compound  space group  system  functional  volume [Å³ per atom]  experiment
La6 S1 Sb3 Se2  C2/m  ε_[010] = -3%, uniaxial  HSE06 hybrid DFT  30  -
Al1 Ga5 N5 P1  P3m1  -  r2SCAN meta-GGA  12  -
Ta-V-Cu-Zn compound TaVCu6Zn4  I4/mmm  -  r2SCAN meta-GGA  13  -
Cs2KInCl4  P2/m  -  DFT (PBEsol)  36  -
Na2PdH6  Fm-3m  +3% uniaxial strain along [001]  optB88-vdW  11  -
ordered GaP0.2As0.8  I-4  -  HSE06 hybrid DFT  22  -
Ba-Zr-Rh-Al compound BaZrRhAl  F-43m  -  HSE06 hybrid DFT  21  -
ordered Cd0.5Zn0.5O  R3m  -  DFT (PBEsol)  14  -
Cu3AsSe4  I-42m  -  DFT (PBEsol)  21  -
Ba3SrHf4O12  Amm2  +2.4% biaxial strain in the (001) plane  PET-MAD-S 1.6 (machine-learned potential)  15  -
P1 S2 Y3  P-3m1  -  PET-OMat-S (machine-learned potential)  22  -
niobium molybdenum sulfide (Nb3MoS8)  R3m  -1.5% (0001) biaxial strain  HSE06+D3(BJ)  17  -
Bi1 Br2 P1 Te2  Pm  -  rVV10  32  -
Ta  Im-3m  ε_[111] = +2.4%, uniaxial  AM05+SOC  18  unstrained Ta (Im-3m): volume 18.06 Å³/atom (diffraction)
Cd1 Se1 Te1 Zn1  Pmm2  +2% (001) biaxial strain  SOGGA  28  -
Cl1 Cs1 F6  R-3m  ε_[11-20] = +1%, uniaxial  HISS  19  -
Ti2TaCN2  Imm2  -  HSE03  10  -
strontium cadmium fluoride (SrCd2F6)  P-31m  -  optB88-vdW  17  -
Cs2PdBr4  I4/mmm  -  r2SCAN meta-GGA  43  -
Mg1 O6 Se1 Sn1  P312  -  DFT (PBEsol)  11  -
platinum tin sulfide (PtSn3S8)  R-3m  -  PET-MAD-S 1.6 (machine-learned potential)  23  -
Rh-Zn compound Rh3Zn  P63/mmc  -  DFT-LDA  13  -
rock-salt PbTe  Fm-3m  +0.75% uniaxial strain along [110]  r2SCAN meta-GGA  35  unstrained PbTe (Fm-3m): volume 33.73 Å³/atom (diffraction)
Mg6TlGaN  F-43m  -  r²SCAN+D3(BJ)  18  -